Computed values

Compound	Symmetry	Method	Remark	Cell volume per atom [A^3/atom]	lab value
rhombohedral LaScTi₂O₆	R3, No. 146	MACE-MPA-0 (machine-learned potential)	-	12.2	-
monoclinic La₅P₄Sb	C2/m, No. 12	DFT (PBEsol)	-	28.0	-
monoclinic Mg₃Ag₂Ga₉	C2/m, No. 12	DFT (r2SCAN)	-	18.0	-
tetragonal Hf₄FeZn	P4/mmm, No. 123	r²SCAN+rVV10	doubtful: a missing or small moment may come from starting with too little spin, or none	18.2	-
orthorhombic SrPtIn	Pnma, No. 62	DFT (PBEsol)	-	23.7	-
monoclinic CoCu₃Au₄In₄	P2/m, No. 10	PET-OMat-S (machine-learned potential)	-	19.4	-
YZnRhGe2	I-4m2	DFT (PBEsol)	-	17.2	-
monoclinic Ca₂Au₂Mg₃ZnGa₂	C2, No. 5	DFT (PBEsol)	-	20.4	-
hexagonal BaMgAu	P6̄2m, No. 189	DFT (PBEsol)	-	28.3	-
chalcostibite copper antimony disulphide	-	hybrid DFT (HSE06)	-	21.0	volume = 20.69 Å³/atom (diffraction)
rhombohedral Li₂CaMgBr₆	R3, No. 146	hybrid DFT (HSE06)	-	26.2	-
monoclinic Ba₂CaB₂S₆	C2/m, No. 12	DFT (r2SCAN)	-	24.2	-
rhombohedral InGa₂Al₃SbP₅	R3, No. 146	DFT (PBEsol)	-	22.4	-
tetragonal barium chromate(VI) (BaCrO₄)	I4₁/amd, No. 141	DFT (PBEsol)	-	17.3	BaCrO4 (Pnma): volume = 15.38 Å³/atom (diffraction)
monoclinic Al₅GaSi₆P₆	Cm, No. 8	r²SCAN+D4	-	20.3	-
monoclinic Sb₃AsSe₆	P2₁/m, No. 11	HSE06+D3	-	27.7	-
tetragonal MnCoSn₄	I422, No. 97	MACE-MPA-0 (machine-learned potential)	-	19.5	-
hexagonal Mg₃PdAl₃Ge₂	P6̄2m, No. 189	hybrid DFT (HSE06)	-	17.6	-
tetragonal Cs₂OsCl₅Br	I4mm, No. 107	DFT (r2SCAN)	-	31.3	-
AlB2-type NbB2	P6/mmm	DFT (PBEsol)	-	9.1	-
orthorhombic CdIn₂Sn₆	Immm, No. 71	SevenNet-0 (machine-learned potential)	-	27.7	-
tetragonal FrLiTe	P4/nmm, No. 129	hybrid DFT (HSE06)	-	36.5	-
orthorhombic In₄Nb₂VPO₁₆	Imm2, No. 44	DFT (PBEsol)	-	13.8	-
orthorhombic Ca₂SiSe₄	Cmmm, No. 65	DFT (PBEsol)	-	26.6	-
hexagonal Hf₂As	P6̄2m, No. 189	DFT (r2SCAN)	-	19.0	-
monoclinic RuIr₂Co	Cm, No. 8	DFT (PBEsol)	-	13.0	-
monoclinic Cs₂PbSn₂Te₄	C2/m, No. 12	DFT (r2SCAN)	-	40.8	-
monoclinic Cd₂Ge₂AsP₃	C2, No. 5	DFT-LDA	-	22.4	-
monoclinic Te₄AsP₃S₂	Cm, No. 8	HSE06+D3(BJ)	-	23.1	-
tetragonal Ba₅SrLu₄O₁₀Te₂	I4mm, No. 107	hybrid DFT (HSE06)	-	20.2	-
tetragonal La₃Ni₂N₃P₂	I4/mmm, No. 139	r²SCAN+rVV10	-	15.3	-
Co2Ni4CuPt3	C2	EAM (force field)	-	11.9	-